Computed values

When FeGa<sub>2</sub>SnO<sub>6</sub> (P1, #1) is calculated with r2SCAN+U, the ratio of bulk modulus to shear modulus is 2.68, the speed of longitudinal sound waves is 6.70 km/s, the shear-wave speed c<sub>s</sub> is 3.35 km/s, the mean acoustic wave velocity is 3.75 km/s, the characteristic Debye temperature Θ is 509 K and the minimum lattice contribution to the thermal conductivity is 1.5 W/mK.

When IF3 (Pnma) is calculated with r2SCAN+rVV10, the ratio of bulk modulus to shear modulus is 2.13, the speed of longitudinal sound waves is 2.90 km/s, the shear-wave speed c<sub>s</sub> is 1.56 km/s, the mean acoustic wave velocity is 1.74 km/s, the characteristic Debye temperature Θ is 204 K and the minimum lattice contribution to the thermal conductivity is 0.52 W/mK.

We ran r2SCAN on AgMg(SO<sub>4</sub>)<sub>2</sub> (P2<sub>1</sub>/c, #14) and found that its ratio of bulk modulus to shear modulus is 1.75, its speed of longitudinal sound waves is 5.52 km/s, its shear-wave speed c<sub>s</sub> is 3.14 km/s, its mean acoustic wave velocity is 3.49 km/s, its characteristic Debye temperature Θ is 448 K and its minimum lattice contribution to the thermal conductivity is 1.2 W/mK.

We ran r2SCAN+rVV10 on InSn<sub>2</sub>Bi (Pmmn, #59) (remark: metallic, and in good metals electrons carry most of the heat) and found that its ratio of bulk modulus to shear modulus is 2.20, its speed of longitudinal sound waves is 3.24 km/s, its shear-wave speed c<sub>s</sub> is 1.72 km/s, its mean acoustic wave velocity is 1.92 km/s, its characteristic Debye temperature Θ is 188 K and its minimum lattice contribution to the thermal conductivity is 0.40 W/mK.

When BaSc<sub>2</sub>Ge<sub>3</sub>O<sub>10</sub> (P2<sub>1</sub>/m, #11) is calculated with r2SCAN, the ratio of bulk modulus to shear modulus is 2.01, the speed of longitudinal sound waves is 5.75 km/s, the shear-wave speed c<sub>s</sub> is 3.14 km/s, the mean acoustic wave velocity is 3.51 km/s, the characteristic Debye temperature Θ is 441 K and the minimum lattice contribution to the thermal conductivity is 1.2 W/mK.

When Y<sub>3</sub>ONS<sub>2</sub> (C2/m, #12) is calculated with r2SCAN, the ratio of bulk modulus to shear modulus is 1.73, the speed of longitudinal sound waves is 6.02 km/s, the shear-wave speed c<sub>s</sub> is 3.44 km/s, the mean acoustic wave velocity is 3.82 km/s, the characteristic Debye temperature Θ is 423 K and the minimum lattice contribution to the thermal conductivity is 0.99 W/mK.

We ran r2SCAN on D022 VAl<sub>3</sub> (remark: metallic, and in good metals electrons carry most of the heat) and found that its ratio of bulk modulus to shear modulus is 1.19, its speed of longitudinal sound waves is 8.60 km/s, its shear-wave speed c<sub>s</sub> is 5.41 km/s, its mean acoustic wave velocity is 5.95 km/s, its characteristic Debye temperature Θ is 728 K and its minimum lattice contribution to the thermal conductivity is 1.8 W/mK.

We ran r2SCAN+rVV10 on SnHgCu2Te2S2 (Fmm2) and found that its ratio of bulk modulus to shear modulus is 3.05, its speed of longitudinal sound waves is 3.68 km/s, its shear-wave speed c<sub>s</sub> is 1.76 km/s, its mean acoustic wave velocity is 1.98 km/s, its characteristic Debye temperature Θ is 201 K and its minimum lattice contribution to the thermal conductivity is 0.47 W/mK.

We ran r2SCAN+U on Na<sub>3</sub>NiCo<sub>3</sub>O<sub>8</sub> (R-3m, #166) and found that its ratio of bulk modulus to shear modulus is 1.56, its speed of longitudinal sound waves is 7.22 km/s, its shear-wave speed c<sub>s</sub> is 4.24 km/s, its mean acoustic wave velocity is 4.70 km/s, its characteristic Debye temperature Θ is 654 K and its minimum lattice contribution to the thermal conductivity is 1.9 W/mK.

We ran r2SCAN on Li8N2Se (I41md) and found that its ratio of bulk modulus to shear modulus is 1.38, its speed of longitudinal sound waves is 6.85 km/s, its shear-wave speed c<sub>s</sub> is 4.15 km/s, its mean acoustic wave velocity is 4.59 km/s, its characteristic Debye temperature Θ is 613 K and its minimum lattice contribution to the thermal conductivity is 1.7 W/mK.

Measurements on SnO (P4/nmm) find a Debye temperature of 245 K. When SnO (P2<sub>1</sub>2<sub>1</sub>2<sub>1</sub>, #19) is calculated with r2SCAN, the ratio of bulk modulus to shear modulus is 1.66, the speed of longitudinal sound waves is 2.81 km/s, the shear-wave speed c<sub>s</sub> is 1.62 km/s, the mean acoustic wave velocity is 1.80 km/s, the characteristic Debye temperature Θ is 199 K and the minimum lattice contribution to the thermal conductivity is 0.46 W/mK.

Experiment gives PbF2 (Fm-3m) a longitudinal speed of sound of 3.43 km/s (fluorite, polycrystal), a transverse speed of sound of 1.717 km/s (fluorite, single crystal, 300 K, Hill average of single-crystal constants, ultrasonic pulse), a mean speed of sound of 1.94 km/s (Debye-model mean phonon velocity) and a Debye temperature of 219 K (cubic). When cubic PbF<sub>2</sub> is calculated with r2SCAN, the ratio of bulk modulus to shear modulus is 3.13, the speed of longitudinal sound waves is 3.75 km/s, the shear-wave speed c<sub>s</sub> is 1.77 km/s, the mean acoustic wave velocity is 2.00 km/s, the characteristic Debye temperature Θ is 230 K and the minimum lattice contribution to the thermal conductivity is 0.61 W/mK.

We ran r2SCAN on LaNiPdSbAs (P4/nmm, #129) (remark: metallic, and in good metals electrons carry most of the heat) and found that its ratio of bulk modulus to shear modulus is 2.58, its speed of longitudinal sound waves is 4.49 km/s, its shear-wave speed c<sub>s</sub> is 2.27 km/s, its mean acoustic wave velocity is 2.54 km/s, its characteristic Debye temperature Θ is 280 K and its minimum lattice contribution to the thermal conductivity is 0.68 W/mK.

We ran r2SCAN on Ba<sub>2</sub>Zn<sub>3</sub>Sn (Fmmm, #69) (remark: metallic, and in good metals electrons carry most of the heat) and found that its ratio of bulk modulus to shear modulus is 1.78, its speed of longitudinal sound waves is 3.38 km/s, its shear-wave speed c<sub>s</sub> is 1.91 km/s, its mean acoustic wave velocity is 2.13 km/s, its characteristic Debye temperature Θ is 204 K and its minimum lattice contribution to the thermal conductivity is 0.41 W/mK.

When MgTiPdPt (F-43m) is calculated with r2SCAN (remark: metallic, and in good metals electrons carry most of the heat), the ratio of bulk modulus to shear modulus is 4.05, the speed of longitudinal sound waves is 4.57 km/s, the shear-wave speed c<sub>s</sub> is 1.97 km/s, the mean acoustic wave velocity is 2.23 km/s, the characteristic Debye temperature Θ is 265 K and the minimum lattice contribution to the thermal conductivity is 0.76 W/mK.

When YSc2ZnC (P4/mmm) is calculated with r2SCAN (remark: metallic, and in good metals electrons carry most of the heat), the ratio of bulk modulus to shear modulus is 1.37, the speed of longitudinal sound waves is 6.45 km/s, the shear-wave speed c<sub>s</sub> is 3.92 km/s, the mean acoustic wave velocity is 4.33 km/s, the characteristic Debye temperature Θ is 476 K and the minimum lattice contribution to the thermal conductivity is 1.1 W/mK.

When Ba<sub>2</sub>P<sub>6</sub>O<sub>17</sub> (P2<sub>1</sub>, #4) is calculated with r2SCAN, the ratio of bulk modulus to shear modulus is 1.54, the speed of longitudinal sound waves is 4.27 km/s, the shear-wave speed c<sub>s</sub> is 2.52 km/s, the mean acoustic wave velocity is 2.79 km/s, the characteristic Debye temperature Θ is 343 K and the minimum lattice contribution to the thermal conductivity is 0.88 W/mK.

We ran r2SCAN on ScNi2RuC (P4/mmm) (remark: metallic, and in good metals electrons carry most of the heat) and found that its ratio of bulk modulus to shear modulus is 2.88, its speed of longitudinal sound waves is 6.44 km/s, its shear-wave speed c<sub>s</sub> is 3.14 km/s, its mean acoustic wave velocity is 3.52 km/s, its characteristic Debye temperature Θ is 458 K and its minimum lattice contribution to the thermal conductivity is 1.3 W/mK.

When Y<sub>9</sub>Mg<sub>3</sub>C<sub>2</sub> (P-3m1, #164) is calculated with r2SCAN (remark: metallic, and in good metals electrons carry most of the heat), the ratio of bulk modulus to shear modulus is 2.11, the speed of longitudinal sound waves is 4.70 km/s, the shear-wave speed c<sub>s</sub> is 2.53 km/s, the mean acoustic wave velocity is 2.82 km/s, the characteristic Debye temperature Θ is 281 K and the minimum lattice contribution to the thermal conductivity is 0.60 W/mK.

When LiCoInF<sub>6</sub> (P4<sub>2</sub>nm, #102) is calculated with r2SCAN+U, the ratio of bulk modulus to shear modulus is 2.45, the speed of longitudinal sound waves is 5.12 km/s, the shear-wave speed c<sub>s</sub> is 2.63 km/s, the mean acoustic wave velocity is 2.95 km/s, the characteristic Debye temperature Θ is 384 K and the minimum lattice contribution to the thermal conductivity is 1.1 W/mK.

When NiPdPtAl (Pmmm) is calculated with r2SCAN (remark: metallic, and in good metals electrons carry most of the heat), the ratio of bulk modulus to shear modulus is 2.36, the speed of longitudinal sound waves is 5.20 km/s, the shear-wave speed c<sub>s</sub> is 2.71 km/s, the mean acoustic wave velocity is 3.03 km/s, the characteristic Debye temperature Θ is 379 K and the minimum lattice contribution to the thermal conductivity is 1.0 W/mK.

When (H<sub>3</sub>O)HSO<sub>4</sub> (P2<sub>1</sub>/c, #14) is calculated with r2SCAN+rVV10, the ratio of bulk modulus to shear modulus is 2.12, the speed of longitudinal sound waves is 4.22 km/s, the shear-wave speed c<sub>s</sub> is 2.27 km/s, the mean acoustic wave velocity is 2.54 km/s, the characteristic Debye temperature Θ is 360 K and the minimum lattice contribution to the thermal conductivity is 1.1 W/mK.

We ran r2SCAN on Ta<sub>2</sub>Ni<sub>2</sub>Ir (P4/mbm, #127) (remark: metallic, and in good metals electrons carry most of the heat) and found that its ratio of bulk modulus to shear modulus is 2.03, its speed of longitudinal sound waves is 5.33 km/s, its shear-wave speed c<sub>s</sub> is 2.90 km/s, its mean acoustic wave velocity is 3.24 km/s, its characteristic Debye temperature Θ is 400 K and its minimum lattice contribution to the thermal conductivity is 1.1 W/mK.

When CaZn2F6 (P-31m) is calculated with r2SCAN, the ratio of bulk modulus to shear modulus is 2.66, the speed of longitudinal sound waves is 5.58 km/s, the shear-wave speed c<sub>s</sub> is 2.79 km/s, the mean acoustic wave velocity is 3.13 km/s, the characteristic Debye temperature Θ is 397 K and the minimum lattice contribution to the thermal conductivity is 1.1 W/mK.